Formula & Symmetry & Case & Theory & Remark & Result & experimental value \\
\hline
AgGaSbCl & R3m & - & GGA-PBE & - & lattice parameter a 4.355 Å; unit-cell parameter c 21.48 Å & - \\
ordered MgS0.5Se0.5 & P3m1 & - & HSE06@PBE & - & calculated E_g 3.58 eV & - \\
TaWMo2S8 & Pmm2 & neutral Mo_S center (next to 2 Mo and 1 W), 24-atom supercell, elemental reference states & r2SCAN+rVV10 & - & formation enthalpy 4.33 eV & - \\
In2Ga2SSe3 & Cm & sheet, 2 layers & HSE06@PBE & - & calculated minimum direct band gap 1.930 eV & - \\
ordered BiSbSe1.5Te1.5 & - & neutral V_Te center (next to 3 Sb) in a sheet, periodic cell with 20 atoms & GGA-PBE & doubtful & ionization potential 4.87 eV & - \\
ordered Ga0.75Al0.25P0.5As0.5 & P1 & Zn_Al center, 1 of 4 replaced & GGA-PBE & - & substitutional energy 1.16 eV & - \\
zirconium(IV) oxide & Pnma & neutral He_i center, periodic cell with 24 atoms & GGA-PBEsol & - & largest host-atom relaxation distance 0.007 Å & - \\
(110)-oriented PtNiGeSi surface & P4mm & t_film = 4.7 Å & GGA-PBEsol & - & γ_surf 0.92 J m-2 & - \\
In2GaTe2Se & P3m1 & (11-20) surface, 8.4 Å film & PET-OMAD-S (machine-learned potential) & - & γ_surf 0.25 J m-2 & - \\
ordered SrTi0.5Zr0.5O3 & P4/mcc & - & MACE-MPA-0 (machine-learned potential) & - & ΔH_f -3.32 eV/atom & - \\
(001)-oriented Hg3O2Cl2 surface & P2_1/c & t_film = 9.6 Å & GGA-PBE & doubtful: the cells may differ in a second way, such as a distortion that only some of them made, so their differences needn't come from the stated change & electron affinity (EA) 5.25 eV & - \\
NiIrGe & P4/nmm & - & GGA-PBEsol & - & lattice parameter a 3.586 Å; unit-cell parameter c 6.091 Å & - \\
CdSnPAs & R3m & - & PET-OMat-S (machine-learned potential) & - & mean atomic volume 28.3 Å³/atom & - \\
ordered ZnS0.6Se0.2Te0.2 & Cm & neutral V_S center (site 3 of 3), 30-atom supercell, elemental reference states & GGA-PBE & - & formation enthalpy 3.39 eV & - \\
(111)-oriented L12 AuCu3 surface & Pm-3m & t_film = 4.4 Å & GGA-PBE & - & γ_surf 1.08 J m-2 & - \\
(11-20)-oriented ordered Ta0.5Nb0.5C surface & P-6m2 & t_film = 9.3 Å & GGA-PBE & - & DOS within ~0.2 eV of E_F 0.655 states/eV per atom & - \\
(11-20)-oriented Li2SnN2 surface & P-3m1 & t_film = 6.5 Å & PBE+D3(BJ) & doubtful: it includes the strain energy of another functional's geometry & γ_surf 1.84 J m-2 & - \\
YRu2Si2 & I4/mmm & - & r2SCAN+rVV10 & - & DOS within ~0.2 eV of E_F 0.460 states/eV per atom & - \\
(11-20)-oriented ditantalum carbide surface & R-3m & t_film = 7.7 Å & GGA-PBEsol & - & vacuum work function 3.96 eV & - \\
ordered W0.5Mo0.5Se2 & Pmmn & nanosheet, layer count 1 & HSE06+D3(BJ)-ATM & - & calculated minimum direct band gap 2.052 eV & bulk W0.5Mo0.5Se2 (alloy, P63/mmc): smallest direct gap = 1.56 eV (optical absorption at room temperature) \\
(100)-oriented ordered Ga0.4Al0.6P0.4As0.6 surface & Imm2 & t_film = 4.0 Å & PBE+D3 & - & calculated minimum direct band gap 1.887 eV & - \\
InGaS3 & R32 & - & PET-MAD-S 1.6 (machine-learned potential) & without LO-TO splitting & highest optical phonon frequency at Γ 361 1/cm & - \\
ReSSe & P-3m1 & nanosheet, number of layers: 4 & PBE+D3(BJ) & - & vacuum work function 4.21 eV & - \\
(001)-oriented theta-aluminum(III) oxide surface & - & t_film = 21.9 Å & LDA & doubtful: it includes the strain energy of another functional's geometry & γ_surf 2.18 J m-2 & Al2O3 (phase not stated): mean surface energy = 0.905 J/m² (polycrystal) \\